Calculated properties

We ran HSE06@PBE on a sheet of Ge2Sb2S5 (P-3m1) (2 layers) and found that its ionization energy is 5.56 eV. We ran HSE on a freestanding sheet of ScAgP2S6 (P-31c, No. 163) (2 layers) and found that its ionization energy is 6.78 eV. We ran r²SCAN on Pb4S3Se (10-10) (R-3m, No. 166) (3.6 Å film) and found that its ionization energy is 4.58 eV. When the (11-20) surface of PbCdSeTe (R3m) (8.7 Å film) is calculated with HSE, the ionization energy is 5.55 eV. We ran DFT-LDA on alpha-GeTe (11-20) (R3m, No. 160) (12.7 Å film) and found that its ionization energy is 4.84 eV. We ran r²SCAN+D3(BJ) on a freestanding sheet of BiSbTe3 (P2/m, No. 10) (2 layers) and found that its ionization energy is 4.88 eV. We ran r²SCAN on a freestanding sheet of Al6Te3SeS2 (remark: doubtful) and found that its ionization energy is 5.34 eV. When Sc2TaNbO8 (001) (Immm, No. 71) (3.4 Å film) is calculated with GGA-PBEsol, the ionization energy is 6.43 eV. We ran HSE03 on Li3AgCl3Br (100) (I4mm, No. 107) (7.8 Å film) and found that its ionization energy is 6.81 eV. As measured, GaSe (P-6m2) has an ionisation energy of 5.4 eV (ultraviolet photoemission in ultrahigh vacuum). When a freestanding sheet of 2H β-GaSe (2 layers) is calculated with r²SCAN+D4, the ionization energy is 5.74 eV. We ran DFT-LDA on Ge3Si (10-11) (R-3m, No. 166) (10.3 Å film, hydrogen-capped) and found that its ionization energy is 4.66 eV. When InGaAlSb3 (11-20) (P3m1, No. 156) (6.6 Å film) is calculated with DFT-LDA, the ionization energy is 4.79 eV. We ran GGA-PBEsol on In2PSb (11-20) (R3m, No. 160) (8.8 Å film) and found that its ionization energy is 4.86 eV. When a freestanding sheet of SnPtS4 (P2/m, No. 10) (2 layers) is calculated with optB86b-vdW, the ionization energy is 6.24 eV. We ran RPBE+D3 on the (100) surface of NaAlSi (P4/nmm) (4.1 Å film) and found that its ionization energy is 3.12 eV. In experiments on PbTe (Fm-3m), the ionisation energy is 5 eV (photoemission threshold). When PbTe (110) (Fm-3m, No. 225) (4.5 Å film) is calculated with r²SCAN+rVV10, the ionization energy is 4.88 eV. When a sheet of Sb2SeTe2 is calculated with GGA-PBEsol (remark: doubtful), the ionization energy is 5.47 eV. When a sheet of BiSbSe3 (R3m) (2 layers) is calculated with PBE+D3(BJ) (remark: doubtful), the ionization energy is 5.42 eV. We ran HSE06@PBE on the (11-20) surface of GaAlN2 (P3m1) (4.8 Å film) and found that its ionization energy is 6.31 eV. When the (100) surface of Sn2ZnO3 (C2/m) (4.4 Å film) is calculated with GGA-PBEsol, the ionization energy is 4.75 eV. As measured, SrTiO3 (cubic perovskite, Pm-3m) has an ionisation energy of 7.5 eV ((001) face, photoelectron spectroscopy). We ran GGA-PBEsol on the (100) surface of tetragonal SrTiO3 (I4/mcm) (5.5 Å film) and found that its ionization energy is 5.57 eV. When SnSi3 (11-20) (P3m1, No. 156) (8.0 Å film, hydrogen-capped) is calculated with HSE, the ionization energy is 5.14 eV. When a freestanding sheet of PbBr2 (Cmce, No. 64) (4 layers) is calculated with LAK, the ionization energy is 7.25 eV. We ran HSE on Zn5S3Se2 (11-20) (R3m, No. 160) (7.6 Å film) and found that its ionization energy is 6.54 eV. When MgZn4O5 (100) (C2/m, No. 12) (17.4 Å film) is calculated with r²SCAN, the ionization energy is 4.87 eV. We ran GGA-PBE on a (11-20)-oriented slab of BiSb (about 9 Å thick) and found that its ionization energy is 4.37 eV. When a freestanding sheet of Ge4H (with F for the outermost H) is calculated with GGA-PBEsol, the ionization energy is 7.08 eV. We ran PBE+D3 on a freestanding sheet of In5GaS6 (remark: doubtful) and found that its ionization energy is 6.48 eV. We ran DFT-LDA on the (10-10) surface of w-BN (P63mc) (6.6 Å film) and found that its ionization energy is 6.05 eV. When MgZnO2 (11-20) (R-3m, No. 166) (6.0 Å film) is calculated with GGA-PBE, the ionization energy is 4.49 eV. We ran GGA-PBE on cristobalite-type GeO2 (100) (P41212, No. 92) (5.0 Å film) and found that its ionization energy is 8.39 eV. When a freestanding sheet of BiSbSeTe2 (P2/m, No. 10) (1 layer) is calculated with r²SCAN, the ionization energy is 5.29 eV.